## costibite CoSbS (Pmn21), at 2.5 GPa
r²SCAN+rVV10 results
calculated band gap: 0.00 eV
measured: CoSbS (Pbca) at ambient pressure: band gap 0.69 eV (polycrystal, Arrhenius slope of the intrinsic resistivity above 700 K)